Ga2Al2N3Sb (space group Pm), -0.75% isotropic strain within the (001) plane
functional: LAK
density of electronic states g(E) within roughly 0.2 eV on either side of the Fermi level: 0.083 states/eV per atom

zinc-blende indium nitride, under uniaxial strain of +1% in the [111] direction
functional: LDA
remark: without LO-TO splitting
top zone-centre optical mode: 465 1/cm
measured: InN (F-43m): highest zone-centre phonon 457 cm⁻¹ (film, Raman scattering)

ScVAs2I2 (space group Cm)
functional: vdW-DF-cx
V/N: 28.3 Å^3/atom

CoNiAl2 (space group Pm), +1.6% isotropic strain within the (001) plane
functional: PBEsol
V/N: 12.3 Å^3/atom